Computed values

Ag3Ca3Sb2As in P-62m | PBEsol | mass per unit volume 6.145 g/cm3 | average distance from each atom to its closest neighbor 2.869 Å | a-axis length 7.320 Å | c-axis lattice parameter 4.438 Å | average nearest-neighbor distance around Sb (CN = 9) 3.047 Å
L12 AlZr3, (111) slab, 5.0 Å thick | PBEsol | average distance from each atom to its closest neighbor 2.892 Å | film thickness t from the outermost nuclear positions 2.451 Å | shortest nearest-neighbor distance 2.890 Å
MgBaGe, (100)-oriented slab, ~12 Å thick, outermost Mg replaced by In | HSE06 | calculated band gap Eg 0.00 eV
ZrWSi2, (010)-oriented slab, approximately 10 Å thick, indexed in the unit cell of the ordered structure | PBE | a-axis length 3.987 Å | lattice parameter b 6.381 Å | average distance from each atom to its closest neighbor 2.522 Å | height difference Δz between the highest and lowest atoms 8.915 Å
rhombohedral CrCl3, neutral missing chromium atom, 32 atoms per supercell | HSEsol | calculated largest Eg near the Fermi energy 1.767 eV | calculated occupied-unoccupied gap 0.915 eV | total spin moment per cell 0.000 Bohr magnetons | largest single-site spin moment (m_max) 2.955 Bohr magnetons; vs experiment: undoped CrCl3 (R-3): optical gap 1.76 eV (single crystal, low-temperature absorbance)
MoW2S6, neutral Mo vacancy in a sheet, 36-atom cell, from the pure elements | r2SCAN | E_f 7.00 eV
Hf2SSeTe2 in Cm, chlorine atom occupying a sulfur lattice site (site 2 of 2), site fraction 1/4 | PBE+D3(BJ) | a-axis length 26.36 Å | lattice parameter b 3.765 Å | c-axis lattice parameter 6.510 Å | ⟨d⟩ from the doped site to its 3 NNs 2.652 Å | per-atom volume change ΔV/V0 0.139 %
chalcostibite CuSbS2 in Pnma, (010) surface, 3.8 Å film | PBE+D3 (remark: doubtful: it includes the strain energy of another functional's geometry) | surface energy per unit area 0.37 J m⁻²
Mo2ZrO8, ultrathin sheet | PBEsol | ionization potential (IP) 8.81 eV
Ti3CN2 in Immm, (001) slab, 18.0 Å thick | PBEsol | average distance from each atom to its closest neighbor 2.079 Å | film thickness t from the outermost nuclear positions 16.37 Å | shortest nearest-neighbor distance 2.007 Å
Al5GaAsP5 in Pmm2, neutral phosphorus-on-aluminum antisite (next to 4 P), 24-atom supercell, referenced to the pure elements | SevenNet-l3i5 (machine-learned potential) | E_f 2.38 eV
NiCoSi4 in R-3m, iridium atom occupying a nickel lattice site, site fraction 1/4 | PBE | DOS near EF (about ±0.4 eV) 0.229 states/eV per atom
GaAlAs2 in P3m1, (11-20) slab, 12.0 Å thick | HSE06@PBE | ionization potential (IP) 5.56 eV
VTaTi2Si4 in Pmm2, niobium atom occupying a vanadium lattice site, site fraction 1/4 | r2SCAN | DOS near EF (about ±0.4 eV) 0.498 states/eV per atom
ilmenite SnMgO3, (11-20) slab, 10.5 Å thick | PBE+D3 | calculated band gap Eg 1.37 eV; vs experiment: SnMgO3 (phase not stated): optical gap 3.38 eV (film, direct allowed, spray-deposited from 1:1 Mg:Sn solution, annealed at 500 C, Tauc plot)
MgZr2O5 in Cmcm, (001) surface, 5.2 Å film | PBE | electron affinity 1.90 eV